formula  space group  system  theory  result  observed
Ti3Ta  I4/mmm  -  DFT (r2SCAN)  calculated energy gap 0.00 eV  Ti3Ta (phase not stated): band gap 0 eV (a metal, no gap)
Ti3Ge  Pm-3n  -  DFT (LDA)  DOS near EF (about ±0.2 eV) 1.469 states/eV per atom; Hill shear modulus 64.65 GPa; VRH Young's modulus 169.1 GPa; C11 252.9 GPa; C12 93.17 GPa; C44 56.09 GPa  -
NiCoRu4Ta2  P4/mmm  -2% axial strain in the [001] direction  mBEEF  DOS near EF (about ±0.2 eV) 0.904 states/eV per atom; uniaxial stress (+ tensile, − compressive) -3.583 GPa  -
UGeSe  I4/mmm  -  MACE-MPA-0 (machine-learned potential)  average volume per atom 21.6 Å³ per atom  volume 21.87 Å³/atom (diffraction)